First-principles data

Calculations on orthorhombic Al2SeS [Pmn21, #31] (ε_[001] = -1%, uniaxial) with DFT-PBE (remark: without LO-TO splitting) yield a highest-frequency Γ mode without LO–TO splitting of 460 cm⁻¹.

With DFT-PBEsol, we obtain for cubic GaSn3 [Fm-3m, #225] (P = 3 GPa) a volume of 23 A^3/atom.

With LDA (VWN), we obtain for tetragonal CuCo2Pd [P4mm, #99] a net spin moment of 0.9 Bohr magnetons per atom.

Calculations on Pb2Ge2SeTe3 [Pmmm] with DFT-PBEsol yield an E_f of -0.2 eV atom⁻¹.

Calculations on trigonal carbon dioxide [P3121, #152] (P = 5 GPa) with PET-OMat-S (machine-learned potential) yield a volume of 7 A^3/atom. Measurements on CO2 (Pa-3) at ambient pressure find a volume of 14.82 Å³/atom (150 K, diffraction).

Calculations on rhombohedral Li2NbBiO6 [R3, #146] with DFT-PBE yield a volume of 12 A^3/atom.

With GW (G0W0 from PBE), we obtain for cubic boron arsenide ((001) plane strained biaxially by +1%) a computed min. direct gap of 3.893 eV. In the lab, unstrained BAs (zinc blende, F-43m) shows a smallest direct gap of 4.12 eV (300 K, spectroscopic ellipsometry).

Calculations on orthorhombic SiGe [Pmna, #53] ((001) plane strained biaxially by -2%) with DFT-r2SCAN yield a lattice parameter along the a axis of 3.847 Å, a length of lattice vector b of 7.693 Å, a unit cell dimension c of 5.625 Å, a ρ of 4.019 g cm⁻³, a mean nearest-neighbour (NN) spacing of 2.361 Å and a smallest first-neighbour distance of silicon of 2.340 Å.